DFT results

HfZr<sub>3</sub>N<sub>4</sub> (Pm-3m) was studied in DFT (PBEsol), where its v<sub>L</sub> (polycrystal) equals 7.411 km s⁻¹, its isotropic aggregate V<sub>S</sub> equals 4.275 km s⁻¹ and its θ<sub>D</sub> from the mean sound velocity equals 622.8 K.

Nb<sub>Ge</sub> (site 1 of 2) in HfZrGe<sub>2</sub>O<sub>8</sub> (I-4) (1/4 substitution) was studied in PET-OMat-S (machine-learned potential), where its substitution energy equals -1.84 eV.

Within DFT (PBEsol), the (001) BaAg<sub>2</sub>TiSe<sub>4</sub> surface (I222) (8.4 Å thick) is found to have a calculated band gap of 1.09 eV.

Within PET-OMAD-S (machine-learned potential), GaAlNAs (R3m) is found to have a formation energy from the elements of -0.27 eV per atom.

the (010) GaAlAs<sub>2</sub> surface (Cm) (10.1 Å thick) was studied in HSE06@PBE, where its calculated band gap equals 1.36 eV.

A neutral As vacancy in Ca2AsCl (P3m1) (36-atom cell) was studied in HSE06@PBE, where its calculated largest eigenvalue gap in the neighborhood of the Fermi level equals 0.691 eV.

Neutral V<sub>O</sub> (6-fold site) in hexagonal La<sub>2</sub>O<sub>3</sub> (La-rich limit, 30-atom supercell) was studied in SevenNet-l3i5 (machine-learned potential), where its ΔE<sub>f</sub> equals 0.74 eV.

Within rev-vdW-DF2, a neutral W-on-S antisite (next to 3 Mo) in WMoS2Te2 (P3m1) (24-atom cell, from the pure elements) is found to have a ΔE<sub>f</sub> of 5.87 eV.

vacancy-ordered double perovskite Cs2SnCl6 (Fm-3m) was studied in HSE06@PBE, where its calculated band gap equals 3.99 eV. In experiments on it, the optical gap is 4.39 eV (powder, UV-vis absorption edge).

Within DFT (PBEsol), Sn substituting for Ta (site 1 of 2) in LiAgTa2O6 (R3) (1 in 8) (remark: doubtful) is found to have a total spin moment m<sub>s</sub> of the cell of 1 Bohr magnetons.

CsTlIBr<sub>2</sub> (P4/mmm) was studied in DFT (PBE), where its calculated band gap equals 0.00 eV.

A neutral O interstitial in Sn3Si4 (Cm) (42-atom cell) was studied in DFT (r2SCAN), where its largest host-atom relaxation distance equals 0.397 Å.

Within r2SCAN+D4, a neutral O vacancy in Ca4PBiO (I4mm) (35-atom cell) is found to have a calculated largest eigenvalue gap in the neighborhood of the Fermi level of 0.708 eV and a calculated electronic gap between occupied and empty levels of 0.630 eV.

The (001) surface of Li2HOI (Pnma) (6.5 Å film) was studied in PW91 (remark: doubtful: it includes the strain energy of another functional's geometry), where its surface energy equals 0.18 J/m².

Within revTPSS, the (10-10) AlN surface (13.5 Å thick) is found to have an electron affinity of 2.74 eV. As measured, AlN (wurtzite, P63mc) has an electron affinity of 1.9 eV (298 K).

Within r2SCAN+D3(BJ), Bi substituting for Se (site 1 of 7) in Hf4Se7Te (Pm) (14.3% Bi) is found to have a unit-cell parameter a of 6.528 Å, a unit-cell edge length b of 3.742 Å, a lattice constant c of 13.10 Å, a ⟨d<sub>NN</sub>⟩ (dopant site, 3-fold coordination) of 3.054 Å and a relative change in volume per atom of 2.826 %.